DFT results

As measured, ZnGeAs2 (I-42d) has a transverse speed of sound of 2.73 km/s and a Debye temperature of 263 K (from elastic constants). r2SCAN+D4 gives chalcopyrite zinc germanium diarsenide a longitudinal elastic wave velocity of 4.95 km s⁻¹, a transverse sound speed cT of 2.88 km s⁻¹ and a Debye temperature θD of 336 K.
When RbC8 (Fddd) is measured, the Debye temperature is 361.9 K (calorimetric, low-temperature calorimetry). MS2 predicts that stage-1 rubidium graphite has a longitudinal elastic wave velocity of 8.85 km s⁻¹, a transverse sound speed cT of 5.37 km s⁻¹ and a Debye temperature θD of 326 K.
r2SCAN+D3 predicts that trinickel tellurate [R3] has a longitudinal elastic wave velocity of 6.91 km s⁻¹, a transverse sound speed cT of 3.68 km s⁻¹ and a Debye temperature θD of 563 K.
When MgO (Fm-3m) is measured, the longitudinal speed of sound is 9.7 km/s (periclase, 298 K, isotropic aggregate (VRH)), the transverse speed of sound is 6.05 km/s (periclase, 298 K, isotropic aggregate (VRH)) and the Debye temperature is 946 K (periclase, single crystal). r2SCAN predicts that MgO [Fm-3m] has a longitudinal elastic wave velocity of 9.82 km s⁻¹, a transverse sound speed cT of 6.13 km s⁻¹ and a Debye temperature θD of 953 K.
Experiment gives ZrNi5 (F-43m) a Debye temperature of 485 K (AuBe5 type). BEEF-vdW gives AuBe5-type ZrNi5 [F-43m] a longitudinal elastic wave velocity of 5.79 km s⁻¹, a transverse sound speed cT of 3.14 km s⁻¹ and a Debye temperature θD of 446 K.
In experiments on CdSnAs2 (I-42d), the transverse speed of sound is 2.06 km/s and the Debye temperature is 223 K (from elastic constants). RPBE gives chalcopyrite cadmium tin diarsenide [I-42d] a longitudinal elastic wave velocity of 3.71 km s⁻¹, a transverse sound speed cT of 2.06 km s⁻¹ and a Debye temperature θD of 217 K.
In the lab, Mn2SiO4 (Pnma) shows a longitudinal speed of sound of 6.988 km/s (olivine, single crystal, 298 K, Hill average of single-crystal constants, resonance), a transverse speed of sound of 3.636 km/s (olivine, single crystal, 298 K, Hill average of single-crystal constants, resonance) and a Debye temperature of 535.2 K (olivine, single crystal, 298 K, from elastic constants, Hill average of single-crystal constants, resonance). LAK predicts that tephroite (dimanganese silicate) has a longitudinal elastic wave velocity of 7.00 km s⁻¹, a transverse sound speed cT of 3.59 km s⁻¹ and a Debye temperature θD of 523 K.
r2SCAN gives hexagonal Ce₃Al a longitudinal elastic wave velocity of 3.10 km s⁻¹, a transverse sound speed cT of 1.80 km s⁻¹ and a Debye temperature θD of 197 K.
Experiment gives HfRh (phase not stated) a Debye temperature of 270 K (calorimetric, annealed 3 h at 1600 °C, low-temperature specific heat). LDA gives CsCl-type HfRh a longitudinal elastic wave velocity of 4.07 km s⁻¹, a transverse sound speed cT of 1.21 km s⁻¹ and a Debye temperature θD of 133 K.
Experimentally, TmNi2B2C (phase not stated) has a Debye temperature of 320 K (1.5 to 400 K, calorimetric, specific heat). BEEF-vdW predicts that thulium nickel borocarbide [I4/mmm] has a longitudinal elastic wave velocity of 5.84 km s⁻¹, a transverse sound speed cT of 2.97 km s⁻¹ and a Debye temperature θD of 442 K.
When KF (Fm-3m) is measured, the longitudinal speed of sound is 4.618 km/s (rock salt, 295 K, Hill average of single-crystal constants, ultrasonic pulse), the transverse speed of sound is 2.609 km/s (rock salt, 298 K, Hill average of single-crystal constants, ultrasonic pulse) and the Debye temperature is 336 K (cubic). optB86b-vdW predicts that potassium fluoride [Fm-3m] has a longitudinal elastic wave velocity of 4.77 km s⁻¹, a transverse sound speed cT of 2.68 km s⁻¹ and a Debye temperature θD of 326 K.
When SiC (F-43m) is measured, the longitudinal speed of sound is 11.2 km/s (cubic) and the Debye temperature is 1200 K (3C, 300 K). When SiC (phase not stated) is measured, the transverse speed of sound is 7.3 km/s. r2SCAN gives 3C-carborundum [F-43m] a longitudinal elastic wave velocity of 12.4 km s⁻¹, a transverse sound speed cT of 7.94 km s⁻¹ and a Debye temperature θD of 1182 K.
SCAN predicts that AuCu3-type YbIn₃ has a longitudinal elastic wave velocity of 3.38 km s⁻¹, a transverse sound speed cT of 1.95 km s⁻¹ and a Debye temperature θD of 224 K.
In experiments on Ti2GeC (P63/mmc), the Debye temperature is 728 K (211 MAX phase, from elastic constants). r2SCAN+D4 predicts that Ti₂GeC MAX phase has a longitudinal elastic wave velocity of 7.57 km s⁻¹, a transverse sound speed cT of 4.54 km s⁻¹ and a Debye temperature θD of 632 K.
As measured, Li2Pd3B (P4332) has a Debye temperature of 228 K (from the heat capacity). vdW-DF3-opt2 predicts that Li2Pd3B [P4332] has a longitudinal elastic wave velocity of 4.77 km s⁻¹, a transverse sound speed cT of 2.08 km s⁻¹ and a Debye temperature θD of 293 K.
When Pt (Fm-3m) is measured, the longitudinal speed of sound is 3.96 km/s (polycrystal, 293 K), the transverse speed of sound is 1730 m/s, or 1.73 km/s (293 K) and the Debye temperature is 225 K (average value). r2SCAN+D4 predicts that fcc platinum has a longitudinal elastic wave velocity of 4.06 km s⁻¹, a transverse sound speed cT of 1.58 km s⁻¹ and a Debye temperature θD of 215 K.
As measured, Ni3Al (Pm-3m) has a Debye temperature of 360 K (X-ray diffraction). r2SCAN gives γ′-trinickel aluminide [Pm-3m] a longitudinal elastic wave velocity of 6.61 km s⁻¹, a transverse sound speed cT of 3.62 km s⁻¹ and a Debye temperature θD of 531 K.
Experiment gives YbB6 (Pm-3m) a Debye temperature of 265 K (298 K, from elastic constants, derived from measured elastic constants). rVV10 gives ytterbium hexaboride [Pm-3m] a longitudinal elastic wave velocity of 6.87 km s⁻¹, a transverse sound speed cT of 3.82 km s⁻¹ and a Debye temperature θD of 538 K.
In the lab, EuTe (Fm-3m) shows a Debye temperature of 134 K (NaCl type, diffraction, from X-ray Debye-Waller factors). AM05 gives rock-salt europium monotelluride [Fm-3m] a longitudinal elastic wave velocity of 3.17 km s⁻¹, a transverse sound speed cT of 1.91 km s⁻¹ and a Debye temperature θD of 189 K.
When ZrCoSb (F-43m) is measured, the longitudinal speed of sound is 5.545 km/s (polycrystal, 96% dense, ultrasonic pulse-echo), the transverse speed of sound is 3.144 km/s (half-Heusler, ceramic) and the Debye temperature is 376 K (polycrystal, 96% dense, from elastic constants, from pulse-echo sound velocities). RPBE predicts that half-Heusler ZrCoSb has a longitudinal elastic wave velocity of 5.40 km s⁻¹, a transverse sound speed cT of 3.10 km s⁻¹ and a Debye temperature θD of 381 K.
Experiment gives GaAs (F-43m) a longitudinal speed of sound of 5150 m/s, or 5.15 km/s, a transverse speed of sound of 3.35 km/s (300 K) and a Debye temperature of 345 K. vdW-DF2 gives zinc-blende GaAs [F-43m] a longitudinal elastic wave velocity of 4.39 km s⁻¹, a transverse sound speed cT of 2.67 km s⁻¹ and a Debye temperature θD of 295 K.
Measurements on I (Cmce) find a Debye temperature of 106 K (measured at about half the Debye temperature). optB88-vdW predicts that orthorhombic elemental iodine has a longitudinal elastic wave velocity of 2.29 km s⁻¹, a transverse sound speed cT of 1.32 km s⁻¹ and a Debye temperature θD of 113 K.
vdW-DF3-opt2 predicts that tetradymite-type Sb₂Te₂Se has a longitudinal elastic wave velocity of 3.24 km s⁻¹, a transverse sound speed cT of 1.90 km s⁻¹ and a Debye temperature θD of 193 K.
Experimentally, Ni2HfSn (Fm-3m) has a Debye temperature of 280 K (calorimetric, low-temperature specific heat). BLYP gives full-Heusler Ni₂HfSn [Fm-3m] a longitudinal elastic wave velocity of 4.13 km s⁻¹, a transverse sound speed cT of 1.82 km s⁻¹ and a Debye temperature θD of 237 K.
As measured, SnO2 (P42/mnm) has a longitudinal speed of sound of 7.046 km/s (single crystal, Voigt-Reuss-Hill average of ultrasonic elastic constants), a transverse speed of sound of 3.75 km/s (polycrystal, ultrasonic) and a Debye temperature of 554.8 K (rutile, 298 K, from elastic constants, Hill average of measured single-crystal constants). optB88-vdW gives rutile tin(IV) oxide a longitudinal elastic wave velocity of 6.63 km s⁻¹, a transverse sound speed cT of 3.56 km s⁻¹ and a Debye temperature θD of 497 K.
Experimentally, LuPtBi (F-43m) has a Debye temperature of 190 K (cubic half-Heusler, calorimetric, specific heat). PBE+D3 predicts that half-Heusler LuPtBi has a longitudinal elastic wave velocity of 3.47 km s⁻¹, a transverse sound speed cT of 1.82 km s⁻¹ and a Debye temperature θD of 211 K.
Experiment gives LaNiC2 (Amm2) a Debye temperature of 445 K (orthorhombic Amm2, calorimetric, low-temperature specific heat). r2SCAN+D3 predicts that lanthanum nickel dicarbide [Amm2] has a longitudinal elastic wave velocity of 6.22 km s⁻¹, a transverse sound speed cT of 3.57 km s⁻¹ and a Debye temperature θD of 489 K.
optB86b-vdW predicts that B2 PdIn has a longitudinal elastic wave velocity of 3.96 km s⁻¹, a transverse sound speed cT of 1.70 km s⁻¹ and a Debye temperature θD of 217 K.
Measurements on MnF2 (P42/mnm) find a longitudinal speed of sound of 5.777 km/s (rutile, 298 K, isotropic Hill average from single-crystal elastic constants, ultrasonic pulse), a transverse speed of sound of 2.802 km/s (rutile, 298 K, isotropic Hill average from single-crystal elastic constants, ultrasonic pulse) and a Debye temperature of 397.6 K (rutile, 298 K, from elastic constants, from Hill average sound velocities at room temperature, resonance). optB88-vdW gives rutile manganous fluoride [P4₂/mnm] a longitudinal elastic wave velocity of 5.70 km s⁻¹, a transverse sound speed cT of 2.62 km s⁻¹ and a Debye temperature θD of 360 K.
r2SCAN predicts that B2 TmCd has a longitudinal elastic wave velocity of 3.41 km s⁻¹, a transverse sound speed cT of 1.86 km s⁻¹ and a Debye temperature θD of 207 K.
In experiments on TiRh (phase not stated), the Debye temperature is 383 K (calorimetric). vdW-DF-cx gives L10 TiRh a longitudinal elastic wave velocity of 5.69 km s⁻¹, a transverse sound speed cT of 2.50 km s⁻¹ and a Debye temperature θD of 344 K.
SCAN predicts that thiospinel CuRh₂S₄ has a longitudinal elastic wave velocity of 5.51 km s⁻¹, a transverse sound speed cT of 2.55 km s⁻¹ and a Debye temperature θD of 334 K.